Computed values

Fe7Ru (space group P-6m2), at 16 GPa | r²SCAN | density of states within about 0.2 eV of the Fermi level 1.003 states/eV per atom
ordered Ga0.5Al1.5O3 (space group R3) | HSE | theoretical band gap 6.73 eV; vs experiment: Ga0.5Al1.5O3 (alloy, R-3c): band gap 7.88 eV (film, XPS energy-loss onset)
NiCuAl (space group P3m1) | GGA-PBEsol | bulk modulus 150 GPa
Ce2RuAlO6 (space group P4/mmm), at 5 GPa | PET-OMat-S (machine-learned potential) | volume 11.3 Å³ per atom
TiSi5C6 (space group P3m1) | GGA-PBEsol | lattice constant a 3.116 Å | lattice constant c 15.37 Å | density 3.347 g/cm³ | mean distance to the nearest neighbour 1.897 Å
CoNiF4 (space group Cmmm), +3.6% biaxial strain in the (001) plane, other dimensions held | LDA+U | magnetic moment 0.17 μB per atom
T′-samarium cuprate | GGA-PBEsol | volume 12.6 Å³ per atom
Ca2AsBr (space group P-6m2) | optB88-vdW | volume 33.3 Å³ per atom